First-principles data

1. monoclinic Ca2Hf3O8 (No. 12): DFT-HSE06 computed Eg^dir 5.98 eV, volumetric mass density 6.71 g/cm^3, energy relative to competing phases 44 meV atom⁻¹
2. trigonal Na8Si(SO4)6 (No. 147): DFT-HSE06 computed Eg^dir 7.45 eV
3. spinel MnCr2S4: DFT-HSE06 computed Eg^dir 2.58 eV
4. In4Sn3O12 (P-1): DFT-HSE06 computed Eg^dir 2.80 eV, computed Eg^SOC 2.76 eV; vs lab value: In4Sn3O12 (R-3): optical gap 3.5 eV (rough estimate from transmission spectrum, degenerate n-type sputtered film, optical transmission); In4Sn3O12 (alloy, R-3): optical gap 3.8 eV (film, UV absorption edge)